Crystal & Space group & observed & Functional & Atomic volume [Å3/atom] \\
\hline
delta-WN & P-6m2 & volume 10.23 Å³/atom (diffraction) & PET-OMAD-S (machine-learned potential) & 10 \\
KLaIn2Cl6 & R3 & - & MACE-MPA-0 (machine-learned potential) & 37 \\